Calculated properties

Compound & Symmetry & Case & Method & Remark & Result & experimental value \\
\hline
Cu5Ge & C2/m & - & HSE06 & - & calculated VBM–CBM gap 0.00 eV & - \\
LiZnN & F-43m & -0.5% uniaxial strain along [111] & PBEsol & - & cell length a 4.855 Å; crystal density 5.010 g/cm^3; average nearest-neighbor distance ⟨dNN⟩ 2.093 Å; minimum first-shell coordination distance d_min of Zn 2.095 Å; d_max from Zn to its first coordination shell 2.105 Å; average lateral strain 0.126 % & unstrained LiZnN (antifluorite type, F-43m): density = 4.61 g/cm³; unstrained LiZnN (C1 type, F-43m): a = 4.89 Å (ordered) \\
In3Al2P4As & Imm2 & - & PBEsol & - & K0 72 GPa & - \\
ZrHfIr6 & P4/mmm & - & MN15-L & - & calculated VBM–CBM gap 0.00 eV & - \\
half-Heusler HfPtPb & F-43m & - & OFR2 & - & ΔHf -0.75 eV atom⁻¹ & - \\
Rb2InScS4 & P2/m & - & PBEsol & without LO-TO splitting & highest-frequency Γ mode without LO–TO splitting 300 1/cm & - \\
silver & Fm-3m & uniaxial strain ε = -1% along [110] & PBEsol & - & mean atomic volume 16.6 Å^3/atom & unstrained Ag (Fm-3m): volume = 17.05 Å³/atom (293 K, diffraction) \\
SrIrZn2 & R3m & -3% biaxial strain in the (0001) plane & HSE06 & - & lowest q = 0 optical phonon frequency ν_opt (minus sign if imaginary) 65.84 1/cm & - \\
W2MoAl & Ama2 & - & r2SCAN & - & mean atomic volume 15.3 Å^3/atom & - \\
CaZnO2 & R-3m & constrained to the SrZnO2 lattice & HSE06 & - & calculated VBM–CBM gap 3.53 eV & - \\
Mg4ZnS3Se2 & R3m & - & PBEsol & - & lowest q = 0 optical phonon frequency ν_opt (minus sign if imaginary) 34.19 1/cm & - \\
stannite-type copper zinc silicon sulfide & - & - & PBEsol & - & reciprocal of the direction-averaged inverse hole effective mass 0.486 m_e; G_Hill 37.47 GPa; Young's modulus (Voigt–Reuss–Hill average) 98.96 GPa; c11 124.0 GPa; c12 76.78 GPa & - \\
Ta2Pd & P4/nmm & - & optB88-vdW & - & ΔHf -0.26 eV atom⁻¹ & - \\
CaPtAs2O8 & C2/m & +2% equibiaxial strain in (001), other strain components zero & HSE06 & - & calculated VBM–CBM gap 3.11 eV & - \\
Nb2Pd & P4/nmm & - & HSE06 & without LO-TO splitting & highest-frequency Γ mode without LO–TO splitting 250 1/cm & - \\
MoPt2Cu & Pmmm & - & r2SCAN+SOC & - & mean atomic volume 14.3 Å^3/atom & - \\
Cd3In3P3SeS2 & Cm & - & PBEsol & doubtful & average electronic part of the relative permittivity 9.184; orientationally averaged refractive index in the long-wavelength limit 3.031 & - \\
Rh4Pt & I4/m & constrained to the Rh4Ni lattice & MACE-MPA-0 (machine-learned potential) & - & lowest q = 0 optical phonon frequency ν_opt (minus sign if imaginary) 151.3 1/cm & - \\
LiSr2AgO4 & P4/mmm & uniaxial strain ε = -3% along [001] & PBEsol & - & lowest q = 0 optical phonon frequency ν_opt (minus sign if imaginary) 111.6 1/cm & - \\
InAl3PAs3 & Pmm2 & uniaxial strain ε = -1% along [010] & PBEsol & doubtful & average electronic part of the relative permittivity 10.11; orientationally averaged refractive index in the long-wavelength limit 3.180 & - \\
In2ZrF6 & C2/m & - & PET-MAD-S 1.6 (machine-learned potential) & without LO-TO splitting & highest-frequency Γ mode without LO–TO splitting 590 1/cm & - \\
Mg4ZnS5 & R3m & - & PBEsol & - & mean atomic volume 21.9 Å^3/atom & - \\
Cd3ZnSe3Te & Cm & - & HSE06 & - & lowest q = 0 optical phonon frequency ν_opt (minus sign if imaginary) 33.10 1/cm & - \\
CaCu3Ge & P4mm & - & HSE06 & - & calculated VBM–CBM gap 0.00 eV & - \\
wurtzite magnesium telluride & P63mc & - & HSE12s & - & calculated VBM–CBM gap 3.34 eV & band gap = 3.49 eV (β, wurtzite, direct) \\
Ga4Al2As5Sb & P3m1 & - & r2SCAN & without LO-TO splitting & highest-frequency Γ mode without LO–TO splitting 382 1/cm & - \\
GeSi2 & P-3m1 & - & PBEsol on HSE06 bands + spin-orbit coupling & doubtful & electron mobility averaged over all directions at 300 K 1298 cm²/(V s); electron mobility (⊥ c, 300 K) 1321 cm²/(V s); c-axis electron mobility at 300 K 1251 cm²/(V s); isotropically averaged hole mobility (T = 300 K) 1303 cm²/(V s); in-plane (ab) hole mobility at 300 K 1465 cm²/(V s) & - \\
platinum(II) sulfide & P42/m & under biaxial strain of +1.5% in the (001) plane & r2SCAN & - & calculated VBM–CBM gap 0.38 eV & unstrained PtS (P42/mmc): optical gap = 1.4 eV (at an unstated temperature, by diffuse reflectance) \\
Hf3FeCo2Pt6 & C2/m & - & r2SCAN & - & calculated VBM–CBM gap 0.00 eV & - \\
Co2AlSi2 & P-3m1 & under biaxial strain of +2% in the (0001) plane & r2SCAN & without LO-TO splitting & highest-frequency Γ mode without LO–TO splitting 447 1/cm & - \\
NaLi3Be2Te4 & Cm & - & optPBE-vdW & - & reciprocal of the direction-averaged inverse hole effective mass 0.469 m_e & - \\
LuSc3GaN5 & R3m & - & r2SCAN & - & CBM effective mass 0.33 m_e & - \\